Calculated properties

| Crystal | Space group | System | Method | Result | lab value |
|---|---|---|---|---|---|
| TaNbC2 | P-6 | Pb substituting for Ta (3-fold site), 16.7% Pb | DFT (PBEsol) | unit-cell parameter a 5.352 Å; cell parameter along the c axis 5.928 Å; average of the 3 shortest interatomic distances from the doping site 2.638 Å; change in cell volume per atom 3.034 % | - |
| FeNiB2 | C2/m | - | DFT (PBEsol) | unit-cell parameter a 7.253 Å; b lattice parameter 2.821 Å; cell parameter along the c axis 6.052 Å | - |
| ScInN2 | Pmmn | - | DFT (PBEsol) | unit-cell parameter a 3.246 Å; b lattice parameter 4.573 Å; cell parameter along the c axis 6.409 Å; ρ 6.557 g/cm3; average nearest-neighbor distance ⟨dNN⟩ 2.240 Å; average bond length from In to its 6 closest atoms 2.313 Å | - |
| Al₅AsP₄ | Cm, #8 | - | DFT (PBEsol) | unit-cell parameter a 6.750 Å; b lattice parameter 3.910 Å; cell parameter along the c axis 16.07 Å; ρ 2.639 g/cm3; average nearest-neighbor distance ⟨dNN⟩ 2.377 Å; average bond length from P to its 4 closest atoms 2.380 Å | - |
| NbWAl10 | P312 | - | r2SCAN meta-GGA | unit-cell parameter a 4.907 Å; cell parameter along the c axis 8.919 Å | - |
| AuBr | - | sheet | DFT (PBEsol) | unit-cell parameter a 5.752 Å; b lattice parameter 5.872 Å; thickness excluding van der Waals radii 4.012 Å | - |
| Cd₂HgS₂Se | P3m1, #156 | - | DFT (PBE) | unit-cell parameter a 4.275 Å; cell parameter along the c axis 10.46 Å; ρ 5.699 g/cm3; average nearest-neighbor distance ⟨dNN⟩ 2.595 Å; separation of the closest pair of atoms 2.567 Å | - |
| Au₂P₂Pb | Cmcm, #63 | substitutional S impurity at the P site, site fraction 1/12 | DFT (PBE) | unit-cell parameter a 3.299 Å; b lattice parameter 11.56 Å; cell parameter along the c axis 11.38 Å; average of the 4 shortest interatomic distances from the doping site 2.368 Å; change in cell volume per atom 0.194 % | - |
| S₅SeSn₃ | P3m1, #156 | substitutional As impurity at the S site (site 5 of 5), site fraction 1/20 | PBE+D3(BJ) | unit-cell parameter a 3.703 Å; cell parameter along the c axis 17.52 Å; average of the 3 shortest interatomic distances from the doping site 2.734 Å; change in cell volume per atom -0.145 % | - |
| C11b molybdenum disilicide | - | - | DFT (PBE) | unit-cell parameter a 3.219 Å; cell parameter along the c axis 7.880 Å; ρ 6.185 g/cm3; average nearest-neighbor distance ⟨dNN⟩ 2.607 Å; separation of the closest pair of atoms 2.600 Å | a = 3.203, c = 7.887 Å (MoSi2 type), density 6.2 g/cm³ (pore-free) |
| TiTaMo6 | P4/mmm | Zr substituting for Ti, 1 in 4 | DFT (PBE) | unit-cell parameter a 4.508 Å; cell parameter along the c axis 6.378 Å; average of the 8 shortest interatomic distances from the doping site 2.787 Å; change in cell volume per atom 0.980 % | - |
| S₂SeTi₃ | Cm, #8 | substitutional Hf impurity at the Ti site (next to 3 S and 3 Se), site fraction 1/18 | DFT (PBEsol) | unit-cell parameter a 8.662 Å; b lattice parameter 3.281 Å; cell parameter along the c axis 6.544 Å; average of the 6 shortest interatomic distances from the doping site 2.545 Å; change in cell volume per atom 1.065 % | - |
| InAl3O6 | R3 | Ge substituting for Al (site 2 of 3), 1 in 12 | DFT (PBE) | unit-cell parameter a 5.032 Å; cell parameter along the c axis 13.64 Å; average of the 6 shortest interatomic distances from the doping site 2.107 Å; change in cell volume per atom 2.414 % | - |
| diiron arsenide | P4/nmm, #129 | substitutional Zn impurity at the Fe site (12-fold site), site fraction 1/16 | DFT (PBEsol) | unit-cell parameter a 3.551 Å; cell parameter along the c axis 5.845 Å; average of the 12 shortest interatomic distances from the doping site 2.529 Å; change in cell volume per atom 0.026 % | - |
| Ga2AlNP2 | Cm | - | DFT (PBE) | unit-cell parameter a 12.13 Å; b lattice parameter 3.671 Å; cell parameter along the c axis 5.128 Å; ρ 3.880 g/cm3; average nearest-neighbor distance ⟨dNN⟩ 2.097 Å; lattice angle β of the conventional cell 114.7 ° | - |
| HfMoS₆Sn | - | two-dimensional (2D) nanosheet | DFT (PBEsol) | unit-cell parameter a 6.236 Å; thickness excluding van der Waals radii 2.829 Å | - |
| Li2GaAlO4 | C2221 | Ti substituting for Al, 12.5% Ti | DFT (PBEsol) | unit-cell parameter a 7.425 Å; b lattice parameter 7.472 Å; cell parameter along the c axis 6.315 Å; average of the 4 shortest interatomic distances from the doping site 1.876 Å; change in cell volume per atom 1.144 % | - |
| WGeSi | I4mm | Ga substituting for Ge, 1 in 9 | DFT (PBEsol) | unit-cell parameter a 3.254 Å; cell parameter along the c axis 8.036 Å; average of the 10 shortest interatomic distances from the doping site 2.675 Å; change in cell volume per atom 0.063 % | - |
| Janus SSeSn | P3m1, #156 | substitutional As impurity at the S site, site fraction 1/9 | PBE+D3(BJ) | unit-cell parameter a 3.793 Å; cell parameter along the c axis 5.660 Å; average of the 3 shortest interatomic distances from the doping site 2.731 Å; change in cell volume per atom -2.127 % | - |
| SiHfO4 | P4/nbm | - | DFT (PBEsol) | unit-cell parameter a 5.027 Å; cell parameter along the c axis 4.503 Å; ρ 7.896 g/cm3; average nearest-neighbor distance ⟨dNN⟩ 1.756 Å; separation of the closest pair of atoms 1.672 Å | SiHfO4 (hafnon (zircon type), I41/amd): density 6.97 g/cm³ |
| AlCuPt₂ | P4/mmm, #123 | substitutional Ga impurity at the Al site, site fraction 1/8 | r2SCAN meta-GGA | unit-cell parameter a 3.970 Å; cell parameter along the c axis 3.501 Å; average of the 12 shortest interatomic distances from the doping site 2.712 Å; change in cell volume per atom 0.213 % | - |
| Na3MnCPO7 | P21/m | - | DFT (PBEsol) | unit-cell parameter a 5.145 Å; b lattice parameter 6.737 Å; cell parameter along the c axis 8.984 Å; ρ 2.974 g/cm3; average nearest-neighbor distance ⟨dNN⟩ 1.695 Å; lattice angle β of the conventional cell 90.30 ° | a = 8.986, b = 6.736, c = 5.16 Å (300 K, powder X-ray diffraction, on the paper's own axes), density 2.98 g/cm³ (sidorenkite, X-ray cell) |
| GeN₄SiZn₂ | Pc, #7 | substitutional S impurity at the N site (site 3 of 4), doped with 6.25% sulfur | DFT (PBEsol) | unit-cell parameter a 5.206 Å; b lattice parameter 6.439 Å; cell parameter along the c axis 5.399 Å; average of the 4 shortest interatomic distances from the doping site 2.258 Å; change in cell volume per atom 4.852 % | - |
| CdSSeZn | I2₁2₁2₁, #24 | substitutional As impurity at the S site, site fraction 1/8 | DFT (PBE) | unit-cell parameter a 5.775 Å; b lattice parameter 5.776 Å; cell parameter along the c axis 11.94 Å; average of the 4 shortest interatomic distances from the doping site 2.532 Å; change in cell volume per atom 0.745 % | - |